First-principles data

At the PET-OMat-S (machine-learned potential) level, hexagonal RbMgF3 (P63/mmc) shows a cell volume per atom of 14.7 Å^3/atom. At the DFT (PBEsol) level, Hf2 Nb1 O8 Ti1 (Cmm2, no. 35) shows a cell volume per atom of 11.7 Å^3/atom. At the SevenNet-l3i5 (machine-learned potential) level, Hf1 O4 Sn1 (R-3m, no. 166) shows a cell volume per atom of 11.2 Å^3/atom. At the DFT (PBE) level, Cu2Sb-type diiron arsenide (+0.75% equibiaxial strain in (001)) shows a cell volume per atom of 13.1 Å^3/atom. Experiment gives unstrained Fe2As (P4/nmm) a volume of 13.10 Å³/atom (diffraction). At the r2SCAN meta-GGA level, Ru5Pt3 (P-6m2) (+2% biaxial strain in the (0001) plane) shows a cell volume per atom of 14.6 Å^3/atom. According to PET-MAD-S 1.6 (machine-learned potential), C2 Nb1 Si1 (P3m1, no. 156) (-2.4% [0001] uniaxial strain) has a cell volume per atom of 12.1 Å^3/atom. According to DFT (PBEsol), Fe1 Nb1 O6 Pb2 (P4/mmm, no. 123) has a cell volume per atom of 12.4 Å^3/atom. According to SevenNet-l3i5 (machine-learned potential), Ir1 K1 La1 O4 (I4mm, no. 107) has a cell volume per atom of 14.3 Å^3/atom.